Simulation summary

Fe6ZnP4 (Amm2); r2SCAN; Zn atomic magnetic moment μ(Zn): 0.03 Bohr magnetons
monoclinic sodium cobalt fluoride (Na3CoF7) (Cm, No. 8); r2SCAN+U; Co atomic magnetic moment μ(Co): 0.84 Bohr magnetons
Sr4CrRuO8 (Cmmm); r2SCAN+U; Cr atomic magnetic moment μ(Cr): 2.23 Bohr magnetons; Ru atomic magnetic moment μ(Ru): -1.42 Bohr magnetons
trigonal chromium rhodium oxide (CrRh2O6) (P-31m, No. 162); r2SCAN; Cr atomic magnetic moment μ(Cr): 1.92 Bohr magnetons; Rh atomic magnetic moment μ(Rh): -0.45 Bohr magnetons; O atomic magnetic moment μ(O): -0.20 Bohr magnetons
trigonal manganese cobalt arsenide (MnCoAs2) (P-3m1, No. 164); r2SCAN; Mn atomic magnetic moment μ(Mn): 3.74 Bohr magnetons; Co atomic magnetic moment μ(Co): 0.81 Bohr magnetons; As atomic magnetic moment μ(As): -0.12 Bohr magnetons
monoclinic CeKP2S6 (P2_1/c, No. 14); r2SCAN; Ce atomic magnetic moment μ(Ce): 1.00 Bohr magnetons
Tl3VCl7 (Cm); r2SCAN+U+rVV10; V atomic magnetic moment μ(V): 1.08 Bohr magnetons
tetragonal Fe2NiRh5 intermetallic (I4/mmm, No. 139); r2SCAN; Fe atomic magnetic moment μ(Fe): 3.34 Bohr magnetons; Ni atomic magnetic moment μ(Ni): 0.84 Bohr magnetons
monoclinic EuPRbS4 (P2_1/m, No. 11); r2SCAN+rVV10; Eu atomic magnetic moment μ(Eu): 6.83 Bohr magnetons
triclinic Ni2O24P6V3W (P1, No. 1); r2SCAN+U; W atomic magnetic moment μ(W): -0.44 Bohr magnetons
CoPt (C2/m); r2SCAN; Co atomic magnetic moment μ(Co): 2.16 Bohr magnetons; Pt atomic magnetic moment μ(Pt): 0.42 Bohr magnetons [lab value: CoPt (CuAuI type, P4/mmm): ordered moment = 0.25 μB (for Pt, atomically ordered); CoPt (P4/mmm): ordered moment = 1.7 μB (powder, for Co, neutron diffraction)]
NiMn7(PO4)12 (P1); r2SCAN+U; Ni atomic magnetic moment μ(Ni): 1.03 Bohr magnetons